Formula  Symmetry  Case  Method  Remark  Result  experiment
Ti$_{2}$NbTa$_{2}$C$_{5}$  C2/m, no. 12  (100) plane strained biaxially by +2.25%, remaining dimensions unchanged  GGA-PBE  -  mean nearest-neighbor separation 2.198 angstrom; smallest first-neighbour distance of carbon 2.176 angstrom; longest C bond length in the first coordination shell 2.295 angstrom  -
ordered Ga$_{0.5}$Al$_{0.5}$As  F$\bar{4}$3m, no. 216  -  GGA-PBEsol  doubtful: it includes the strain energy of another functional's geometry  formation energy per atom -0.4 eV per atom  -
calcite-type iron(II) carbonate  -  -  MACE-MPA-0 (machine-learned potential)  -  cell volume per atom 10 Å³/atom  volume 9.77 Å³/atom (diffraction)
YScNb$_{2}$O$_{8}$  P2, no. 3  (001) in-plane biaxial strain of -1.5%  MACE-MPA-0 (machine-learned potential)  -  cell volume per atom 12 Å³/atom  -
TaWO$_{5}$  Amm2, no. 38  -  GGA-PBEsol  -  density of states N(E) averaged over approximately E$_{F}$ ± 0.2 eV 0.424 states/eV per atom  -
ordered Si$_{2.5}$Ge$_{0.5}$N$_{4}$  Pm, no. 6  (001) in-plane biaxial strain of +3%  GGA-PBE  -  harmonic mean of the directional hole effective masses 1.069 m₀; energy relative to the unstrained structure 25.12 meV per atom; ⟨σ$_{∥}$⟩ (tension positive) 11.94 GPa  -
ordered W$_{0.5}$Mo$_{0.5}$SSe  P$\bar{6}$m2, no. 187  -  r²SCAN+D3(BJ)  -  C13 10.67 GPa; C33 54.02 GPa; C44 17.31 GPa  -
Ba$_{2}$CoSe$_{2}$O$_{6}$Cl$_{2}$  Pnnm, no. 58  -  GGA-PBEsol  -  highest spin magnetic moment among all atomic sites 2.542 μ_B  -
NiFe$_{7}$B$_{4}$  Cmm2, no. 35  -  revPBE  -  density of states N(E) averaged over approximately E$_{F}$ ± 0.4 eV 0.753 states/eV per atom; degree of spin polarisation around E$_{F}$ -14.39 %; highest spin magnetic moment among all atomic sites 1.943 μ_B  -
PbSiSb$_{2}$  R3m, no. 160  lattice fixed to that of PbSiBi$_{2}$  SCAN  -  density of states N(E) averaged over approximately E$_{F}$ ± 0.2 eV 0.475 states/eV per atom  -
ZrWS$_{4}$  Pc, no. 7  lattice fixed to that of ZrWSe$_{4}$  r²SCAN  -  mean nearest-neighbor separation 2.435 angstrom; mean first-shell distance ⟨R⟩ for the S site 2.812 angstrom  -
ordered PbZr$_{0.5}$Ti$_{0.5}$O$_{3}$  Pmm2, no. 25  (010) in-plane biaxial strain of +1.5%  GGA-PBEsol  -  calculated bandgap energy 2.3 eV  -